Simulation summary

formula; space group; case; functional; remark; result; experiment
Hf2ZrSe6; P-31m; at 6 GPa; HSE; doubtful: so small a gap may close between the k-points; computed band gap 0.02 eV; -
Sc5AlN6; C2/m; -; GGA-PBE; doubtful: the gap is so narrow that the bands may be inverted; hole mass (harmonic mean over directions) 0.336 m_e; -
Ti5C2N3; I4/mmm; +1% biaxial strain in the (110) plane; PET-MAD-S 1.6 (machine-learned potential); -; "energy relative to the unstrained cell 3.572 meV/atom; mean in-plane stress, positive in tension 5.725 GPa"; -
La3Y3TaNbO14; P1; -1.6% biaxial strain in the (001) plane; GGA-PBEsol; -; electron effective mass 1.84 m_e; -
PtSi5C5Sn; P3m1; +2.4% uniaxial strain along [1-100]; GGA-PBEsol; -; mean transverse strain -0.476 %; -
O3-LiNiO2; -; +1.5% biaxial strain in the (0001) plane; revPBE; doubtful: the average over energy may be far from the value at the Fermi level itself, and can even change the other way; density of states within about 0.2 eV of the Fermi level 0.603 states/eV per atom; -
In6GaAs7; R3m; +1% biaxial strain in the (0001) plane; LDA; -; "energy relative to the unstrained cell 2.076 meV/atom; mean in-plane stress, positive in tension 1.209 GPa"; -
Ba2SrPb3O9; Pm; -; r²SCAN; doubtful; density of states within about 0.4 eV of the Fermi level 0.296 states/eV per atom; -
Fe2CoPd; P4/mmm; -3.6% uniaxial strain along [001]; GGA-PBE; -; "density of states within about 0.2 eV of the Fermi level 0.683 states/eV per atom; mean Fermi velocity 3.479 10⁵ m/s; spin polarisation near the Fermi level -59.27 %; largest spin moment on one atom 2.795 μB"; -
ZrOSe; P4/nmm; -; r²SCAN; -; bulk modulus 151 GPa; -
BaSn5; P6/mmm; -; GGA-PBE; -; computed band gap 0.00 eV; band gap = 0 eV (hP6-BaSn5 type, a metal, no gap)
W2MoSi6; C222; -; r²SCAN; -; formation energy -0.30 eV/atom; -
HfTiN2; P-6m2; -; GGA-PBEsol; -; "lattice constant a 2.978 Å; lattice constant c 5.548 Å; density 9.912 g/cm³; mean distance to the nearest neighbour 2.192 Å; shortest distance from N to its first shell of neighbours 2.175 Å; longest distance from N to its first shell of neighbours 2.244 Å"; -
ordered In0.75Ga0.25Se; P3m1; -1% biaxial strain in the (0001) plane; PET-OMAD-S+D3(BJ) (machine-learned potential); -; "energy relative to the unstrained cell 1.520 meV/atom; mean in-plane stress, positive in tension -0.941 GPa"; -
Ba2RuNbO6; P4/mmm; -; MS2; -; "density of states within about 0.2 eV of the Fermi level 0.204 states/eV per atom; spin polarisation near the Fermi level -73.92 %; largest spin moment on one atom 0.835 μB"; -
ScB7N8; Cm; -; r²SCAN+D3(BJ); doubtful; electron effective mass 2.96 m_e; -
Na2Ba2H3F3; P-4m2; at 6 GPa; PBEsol+D3(BJ); -; volume 13.0 Å³/atom; -
ordered Mg0.5Zn0.5Se; P3m1; +1.6% biaxial strain in the (0001) plane; PET-OMAD-S (machine-learned potential); -; volume 24.7 Å³/atom; -
ordered Ga0.25Al0.75As0.75Sb0.25; R3m; -; LDA; -; lowest optical phonon at the zone centre (negative if imaginary) 45.42 cm⁻¹; -
Al2B2N3Sb; R3m; -; PBE+D3; doubtful: it includes the strain energy of another functional's geometry; formation energy -0.49 eV/atom; -
lonsdaleite (C); P6_3/mmc; -; AM05; -; "elastic constant C33 1335 GPa; elastic constant C44 458.8 GPa"; -
ordered In0.5Ga0.5As0.5Sb0.5; Pmm2; -; GGA-PBEsol; -; formation energy -0.14 eV/atom; -
Ag3CuNi2Sn2; P-4m2; +0.8% biaxial strain in the (001) plane; SevenNet-0 (machine-learned potential); -; volume 16.2 Å³/atom; -
SnCSi6; P-42m; +2.25% uniaxial strain along [001]; RPBE; -; volume 19.5 Å³/atom; -
Sn3S4Se2; P3m1; +2.4% biaxial strain in the (0001) plane; PBE+D3(BJ); -; computed smallest direct gap 0.764 eV; -
Ti3V2CN4; R3m; +3.6% shear strain between [0001] and [1-100]; GGA-PBEsol; -; "density of states within about 0.2 eV of the Fermi level 0.483 states/eV per atom; energy relative to the unstrained cell 8.579 meV/atom; shear stress 8.488 GPa"; -
FeCoNi; P2/m; -0.8% uniaxial strain along [001]; GGA-PBE; -; magnetic moment 1.63 μB/atom; unstrained Fe0.333Co0.333Ni0.333 (alloy, Fm-3m): saturation moment per atom = 1.702 μB (5 K, SQUID magnetometry)
ordered W0.5Mo0.5Te2; P-6m2; +2.4% shear strain between [1-100] and [0001]; rev-vdW-DF2; doubtful; electron effective mass 0.47 m_e; -
TaTe4; P4/mcc; -; r²SCAN; -; "shear modulus (Hill average) 23.81 GPa; Young's modulus (Hill average) 59.22 GPa; elastic constant C11 84.62 GPa; elastic constant C12 18.57 GPa; elastic constant C13 9.92 GPa; elastic constant C33 100.5 GPa"; -
CrNbCSi; R3m; -; MACE-MPA-0 (machine-learned potential); -; volume 12.5 Å³/atom; -
Ga2AlAs2Sb; I-4m2; +0.5% biaxial strain in the (001) plane; GGA-PBE; -; lowest optical phonon at the zone centre (negative if imaginary) 58.34 cm⁻¹; -
GeAsSe; -; nanosheet, +2% uniaxial strain in its plane, at right angles to a shortest lattice vector, other dimensions held; GGA-PBEsol; -; ionization potential 5.69 eV; -